Calculations on the strontium calcium copper selenide SrCaCu2Se4 (P4/mmm, tetragonal) with SevenNet-l3i5 (machine-learned potential) yield a lowest q = 0 optical phonon frequency ν_opt (minus sign if imaginary) of 46.51 1/cm.
With r2SCAN, we obtain for PdS (P63mc) a volume of 19.1 Å^3/atom. Measurements on PdS (P42/m) find a volume of 17.07 Å³/atom (diffraction).
Calculations on a 2D form of VOBr with PBEsol yield a DOS within ~0.2 eV of EF of 0.783 states/eV per atom, a DOS spin polarization near EF of 99.54 %, an average in-plane Young's modulus of the sheet of 93.74 N/m and a maximum local spin moment of 1.469 μB.
With PBEsol, we obtain for ordered Ta0.5Nb0.5C (Pm, monoclinic) (in the TaNbN2 lattice) a DOS within ~0.4 eV of EF of 0.479 states/eV per atom.
With PET-OMat-S (machine-learned potential), we obtain for CdSnPBi (R3m) (on the lattice of CdSnPSb) a lowest q = 0 optical phonon frequency ν_opt (minus sign if imaginary) of 37.06 1/cm.
With vdW-DF-cx, we obtain for ordered Mg0.5Zn0.5Se (P3m1, trigonal) ((0001)-plane biaxial strain: +1.6%) a strain-induced change in total energy of 3.771 meV per atom and an average in-plane stress (tensile positive) of 1.363 GPa.
Calculations on Ga3In2P3As2 (Cm, monoclinic) (-2.25% (100) biaxial strain, out-of-plane dimension fixed) with LDA yield a calculated energy band gap of 0.52 eV.
With r2SCAN, we obtain for the barium tantalum iridium oxide Ba2TaIrO6 (P4/mmm, tetragonal) ((001)-plane biaxial strain: +3%) a volume of 14.2 Å^3/atom.
Calculations on InGaBN3 (P3m1, trigonal) with PBE yield a volume of 11.2 Å^3/atom.
With PBE, we obtain for the magnesium indium silicide Mg3In3Si2 (Pm, monoclinic) an E_form of 0.08 eV/atom.
With PBE, we obtain for intermetallic Li2MgIn (Fm-3m, cubic) a calculated energy band gap of 0.00 eV.
Calculations on the manganese iron phosphide MnFeP2 (Pmc21, orthorhombic) with PET-OMat-S (machine-learned potential) yield a total energy with respect to the Pmn21-ordered phase of -2.234 meV per atom.